La2YLuO6 in P3m1, +0.5% uniaxial strain along [11-20] by GGA-PBE => length of lattice vector a 3.787 Å, unit-cell parameter c 11.94 Å, crystal density 7.112 g/cm3, ⟨d$_{NN}$⟩ 2.331 Å, distance from lanthanum to the closest atom in its first coordination shell 2.303 Å, distance from La to its farthest first-shell neighbor 2.742 Å
PdCrO2 in C2/m, -1.5% biaxial strain in the (010) plane by GGA-PBE => length of lattice vector a 4.928 Å, b-axis lattice constant 3.015 Å, unit-cell parameter c 6.225 Å, crystal density 7.070 g/cm3, ⟨d$_{NN}$⟩ 1.972 Å, distance from palladium to the closest atom in its first coordination shell 2.000 Å
ScBiFe$_2$O$_6$ in R3, rhombohedral by PBE+U => length of lattice vector a 5.428 Å, unit-cell parameter c 14.10 Å
B$_2$AsSb in P3m1, trigonal, (0001) in-plane biaxial strain of -1.6% by GGA-PBE => length of lattice vector a 3.495 Å, unit-cell parameter c 5.896 Å, crystal density 5.810 g/cm3, ⟨d$_{NN}$⟩ 2.120 Å, distance from arsenic to the closest atom in its first coordination shell 2.082 Å, distance from As to its farthest first-shell neighbor 2.130 Å
CrB2 in P63/mmc, at 8 GPa by GGA-PBEsol => length of lattice vector a 2.868 Å, unit-cell parameter c 12.62 Å, crystal density 5.439 g/cm3, ⟨d$_{NN}$⟩ 1.835 Å [experimental value: CrB2 (P6/mmm) at ambient pressure: density = 5.2 g/cm³ (theoretical density)]
CuAsF$_4$ in Cmmm, orthorhombic, 3 GPa by GGA-PBEsol => length of lattice vector a 6.647 Å, b-axis lattice constant 6.910 Å, unit-cell parameter c 3.339 Å, crystal density 4.645 g/cm3, ⟨d$_{NN}$⟩ 2.053 Å, distance from arsenic to the closest atom in its first coordination shell 1.999 Å
ordered InP$_{0.4}$As$_{0.4}$Sb$_{0.2}$ in Imm2, orthorhombic, (001) in-plane biaxial strain of -3% by GGA-PBE => length of lattice vector a 4.242 Å, b-axis lattice constant 21.26 Å, unit-cell parameter c 6.355 Å, crystal density 5.260 g/cm3, ⟨d$_{NN}$⟩ 2.615 Å, distance from phosphorus to the closest atom in its first coordination shell 2.566 Å
ordered InTe$_{0.5}$Se$_{0.5}$ in P3m1, trigonal by r2SCAN+D3(BJ) => length of lattice vector a 4.176 Å, unit-cell parameter c 17.32 Å, crystal density 5.538 g/cm3, ⟨d$_{NN}$⟩ 2.742 Å
Cs$_2$K$_2$Co$_3$O$_5$ in P$\bar{1}$, triclinic by PBE+U => length of lattice vector a 6.280 Å, b-axis lattice constant 8.920 Å, unit-cell parameter c 9.077 Å
orthorhombic Tl$_2$Ba$_2$CuO$_6$ in Cmce, orthorhombic, (001) in-plane biaxial strain of -2.4% by GGA-PBE => length of lattice vector a 5.381 Å, b-axis lattice constant 23.27 Å, unit-cell parameter c 5.690 Å, crystal density 7.857 g/cm3, ⟨d$_{NN}$⟩ 2.146 Å, distance from thallium to the closest atom in its first coordination shell 2.028 Å [experimental value: Tl2Ba2CuO6 (Cmce): a = 5.465, b = 23.246, c = 5.497 Å (diffraction, on the paper's own axes); unstrained Tl2Ba2CuO6 (I4/mmm): density = 8.06 g/cm³]
4H-ZnS by r²SCAN => length of lattice vector a 3.808 Å, unit-cell parameter c 12.47 Å, crystal density 4.133 g/cm3, ⟨d$_{NN}$⟩ 2.333 Å [experimental value: a = 3.81, c = 12.46 Å (4H); ZnS (phase not stated): density = 4100 kg/m³ (Ag-activated scintillator)]
VTiO$_3$ in Pm$\bar{3}$m, cubic, 4 GPa by GGA-PBEsol => length of lattice vector a 3.769 Å, crystal density 4.555 g/cm3, ⟨d$_{NN}$⟩ 2.040 Å, avg. NN distance at the V site (12 neighbors) 2.665 Å
ordered TaWGe$_{1.5}$Si$_{2.5}$ in Pm, monoclinic, under uniaxial strain of +1.2% in the [001] direction by r²SCAN => length of lattice vector a 4.654 Å, b-axis lattice constant 4.638 Å, unit-cell parameter c 8.156 Å, crystal density 10.26 g/cm3, ⟨d$_{NN}$⟩ 2.665 Å, distance from germanium to the closest atom in its first coordination shell 2.669 Å
ordered Ga$_{0.5}$Al$_{0.5}$Sb in Pmc2$_1$, orthorhombic by r²SCAN => length of lattice vector a 4.342 Å, b-axis lattice constant 7.516 Å, unit-cell parameter c 7.161 Å, crystal density 4.836 g/cm3, ⟨d$_{NN}$⟩ 2.660 Å
Li$_6$Cr$_2$MnF$_{18}$ in P$\bar{3}$m1, trigonal by PBE+U => length of lattice vector a 8.663 Å, unit-cell parameter c 4.498 Å
rock-salt GeSe in Fm$\bar{3}$m, cubic by rev-vdW-DF2 => length of lattice vector a 5.635 Å, crystal density 5.627 g/cm3, ⟨d$_{NN}$⟩ 2.818 Å, shortest interatomic distance involving Ge 2.818 Å [experimental value: a = 5.73 Å (high-temperature cubic B1); GeSe (orthorhombic, Pnma): density = 5.52 g/cm³]
TmScNiSi2 in C2/m by GGA-PBE => length of lattice vector a 10.02 Å, b-axis lattice constant 4.040 Å, unit-cell parameter c 9.608 Å, angle β between the conventional lattice vectors a and c 117.7 degrees
β-Si$_3$N$_4$ in P6$_3$/m, hexagonal, under uniaxial strain of +1.6% in the [0001] direction by GGA-PBE => length of lattice vector a 7.639 Å, unit-cell parameter c 2.972 Å, crystal density 3.102 g/cm3, ⟨d$_{NN}$⟩ 1.744 Å, distance from nitrogen to the closest atom in its first coordination shell 1.742 Å, distance from N to its farthest first-shell neighbor 1.760 Å [experimental value: unstrained Si3N4 (P63/m): density = 3.25 g/cm³ (ceramic, 298 K, hot-pressed commercial grade, NC 132); unstrained Si3N4 (β, P63/m): a = 7.608, c = 2.911 Å]
Ti$_2$TaHfSi$_4$ in Pmmm, orthorhombic by GGA-PBEsol => length of lattice vector a 3.636 Å, b-axis lattice constant 4.416 Å, unit-cell parameter c 7.570 Å, crystal density 7.752 g/cm3, ⟨d$_{NN}$⟩ 2.612 Å, distance from hafnium to the closest atom in its first coordination shell 2.650 Å
AlGaNP in Pc by GGA-PBE => length of lattice vector a 5.857 Å, b-axis lattice constant 7.048 Å, unit-cell parameter c 6.086 Å, crystal density 3.746 g/cm3, ⟨d$_{NN}$⟩ 2.059 Å, angle β between the conventional lattice vectors a and c 90.03 degrees
Ag$_3$Cu$_3$Sn$_2$ in Pmm2, orthorhombic, (001) in-plane biaxial strain of -1% by r²SCAN => length of lattice vector a 4.467 Å, b-axis lattice constant 5.830 Å, unit-cell parameter c 5.069 Å, crystal density 9.456 g/cm3, ⟨d$_{NN}$⟩ 2.754 Å, distance from tin to the closest atom in its first coordination shell 2.756 Å
WMoTe4 in P-6m2 by rVV10 => length of lattice vector a 3.597 Å, unit-cell parameter c 14.24 Å, crystal density 8.220 g/cm3, ⟨d$_{NN}$⟩ 2.767 Å
KLaHfTiO$_6$ in Pmm2, orthorhombic, (100) in-plane biaxial strain of +2.4% by GGA-PBEsol => length of lattice vector a 3.935 Å, b-axis lattice constant 16.32 Å, unit-cell parameter c 4.129 Å, crystal density 6.267 g/cm3, ⟨d$_{NN}$⟩ 2.098 Å, distance from oxygen to the closest atom in its first coordination shell 1.823 Å
ordered In$_{0.5}$Al$_{0.5}$N in P3m1, trigonal by GGA-PBE => length of lattice vector a 3.336 Å, unit-cell parameter c 5.499 Å, crystal density 5.319 g/cm3, ⟨d$_{NN}$⟩ 1.967 Å, distance from nitrogen to the closest atom in its first coordination shell 1.876 Å, distance from N to its farthest first-shell neighbor 2.202 Å